Computed values

Task: estimate the GGA-PBE result for cubic zirconium nitride.
Answer: density of states within about 0.2 eV of the Fermi energy 0.332 states/eV per atom, mean Fermi velocity ⟨vF⟩ 10.29 10⁵ m/s, Hill shear modulus 146.5 GPa, Young's modulus E in the Hill approximation 367.6 GPa, c11 523.1 GPa and c12 113.1 GPa
Experimentally, ZrN (Fm-3m) has a shear modulus of 157 GPa (cubic rocksalt), a Young's modulus of 510 GPa (fcc), a C11 of 471 GPa (rock salt) and a C12 of 88 GPa (rock salt).

Task: estimate the GGA-PBE result for intermetallic NiTi2 (space group Fm-3m) (cell parameters taken from NiCu2).
Answer: density of states within about 0.2 eV of the Fermi energy 1.597 states/eV per atom, mean Fermi velocity ⟨vF⟩ 2.358 10⁵ m/s and largest atomic spin magnetic moment 0.000 Bohr magnetons

Q: What does GGA-PBE give for titanium carbide (space group P63/mmc)?
A: The density of states within about 0.2 eV of the Fermi energy is 0.130 states/eV per atom.

Task: estimate the DFT-LDA result for hafnium ditelluride (space group P-3m1).
Answer: density of states within about 0.2 eV of the Fermi energy 0.293 states/eV per atom

Task: estimate the GGA-PBE result for MgHfSb2 (space group R-3m).
Answer: density of states within about 0.2 eV of the Fermi energy 0.315 states/eV per atom and mean Fermi velocity ⟨vF⟩ 6.076 10⁵ m/s

Q: What does SCAN give for barium manganese arsenide (space group I4/mmm) (remark: not the ground state)?
A: The density of states within about 0.2 eV of the Fermi energy is 0.506 states/eV per atom, the near-EF spin polarization is -32.44 % and the largest atomic spin magnetic moment is 2.455 Bohr magnetons.
Measurements on BaMn2As2 (tetragonal ThCr2Si2-type, I4/mmm) find an ordered moment of 3.88 μB (for Mn, 10 K, neutron powder diffraction).

Task: estimate the GGA-PBEsol result for the lithium carbide LiC (space group P63/mmc) (remark: doubtful).
Answer: density of states within about 0.2 eV of the Fermi energy 0.441 states/eV per atom

Q: What does GGA-PBE give for K4Cd2CS2 (space group P4/mmm) (at 1.5 GPa)?
A: The density of states within about 0.2 eV of the Fermi energy is 0.474 states/eV per atom.

Q: What does r2SCAN meta-GGA give for RuCo3 (space group P-6m2)?
A: The density of states within about 0.2 eV of the Fermi energy is 0.985 states/eV per atom, the mean Fermi velocity ⟨vF⟩ is 3.260 10⁵ m/s, the near-EF spin polarization is -18.56 % and the largest atomic spin magnetic moment is 1.936 Bohr magnetons.

Task: estimate the DFT-LDA result for SnGeSi (space group C2/m) (+1% biaxial strain in the (001) plane).
Answer: density of states within about 0.2 eV of the Fermi energy 0.051 states/eV per atom, strain-induced change in total energy 2.017 meV atom⁻¹ and average in-plane normal stress (+ tensile, − compressive) 1.319 GPa

Q: What does GGA-PBEsol give for the tantalum tungsten carbide Ta3W2C5 (space group R-3m) (biaxially strained by +1.5% in the (0001) plane) (remark: doubtful)?
A: The density of states within about 0.2 eV of the Fermi energy is 0.350 states/eV per atom.

Q: What does r2SCAN meta-GGA give for the gold indium tin antimonide AuIn2Sn2Sb (space group R3m) (biaxially strained by +2.4% in the (0001) plane)?
A: The density of states within about 0.2 eV of the Fermi energy is 0.435 states/eV per atom and the average in-plane normal stress (+ tensile, − compressive) is 1.256 GPa.

Task: estimate the AM05 result for GaB2AsSb2 (space group P3m1).
Answer: density of states within about 0.2 eV of the Fermi energy 0.169 states/eV per atom

Task: estimate the DFT-LDA result for Ti2SiC (space group P-6m2).
Answer: density of states within about 0.2 eV of the Fermi energy 0.368 states/eV per atom and mean Fermi velocity ⟨vF⟩ 4.104 10⁵ m/s

Task: estimate the GGA-PBE result for the ruthenium cobalt silicide RuCo3Si4 (space group R3).
Answer: density of states within about 0.2 eV of the Fermi energy 0.545 states/eV per atom, near-EF spin polarization -50.63 % and largest atomic spin magnetic moment 0.281 Bohr magnetons

Q: What does GGA-PBEsol give for the titanium vanadium oxide TiVO4 (space group I-4m2) (Imm2 before geometry optimization)?
A: The density of states within about 0.2 eV of the Fermi energy is 0.515 states/eV per atom, the near-EF spin polarization is 88.83 %, the largest atomic spin magnetic moment is 0.719 Bohr magnetons and the energy difference ΔE with respect to the Pmn21 phase is -36.50 meV atom⁻¹.

Q: What does RPBE give for a sheet of NbSnS4 (-0.75% uniaxial strain in its plane, at right angles to a shortest lattice vector)?
A: The density of states within about 0.2 eV of the Fermi energy is 0.456 states/eV per atom.

Q: What does revTPSS give for beta′-TaRu (+2% biaxial strain parallel to (110), zero out-of-plane strain)?
A: The density of states within about 0.2 eV of the Fermi energy is 1.014 states/eV per atom, the mean Fermi velocity ⟨vF⟩ is 4.803 10⁵ m/s, the strain-induced change in total energy is 21.70 meV atom⁻¹ and the average in-plane normal stress (+ tensile, − compressive) is 10.83 GPa.

Q: What does DFT-LDA give for AlB2-type niobium diboride?
A: The density of states within about 0.2 eV of the Fermi energy is 0.319 states/eV per atom and the mean Fermi velocity ⟨vF⟩ is 8.551 10⁵ m/s.

Task: estimate the GGA-PBEsol result for intermetallic Ni2AuInBi (space group P3m1).
Answer: density of states within about 0.2 eV of the Fermi energy 0.381 states/eV per atom

Q: What does GGA-PBE give for TaMoS2Se2 (space group P-6m2)?
A: The density of states within about 0.2 eV of the Fermi energy is 0.441 states/eV per atom.

Q: What does GGA-PBEsol give for intermetallic Ag2CoAl (space group P3m1) (under 2.5 GPa)?
A: The density of states within about 0.2 eV of the Fermi energy is 0.653 states/eV per atom, the near-EF spin polarization is -29.95 % and the largest atomic spin magnetic moment is 0.998 Bohr magnetons.

Task: estimate the GGA-PBE result for SnTi3C2Ge2 (space group P3m1).
Answer: density of states within about 0.2 eV of the Fermi energy 0.500 states/eV per atom

Task: estimate the GGA-PBE result for Ta2CN (space group P3m1).
Answer: density of states within about 0.2 eV of the Fermi energy 0.581 states/eV per atom and mean Fermi velocity ⟨vF⟩ 3.402 10⁵ m/s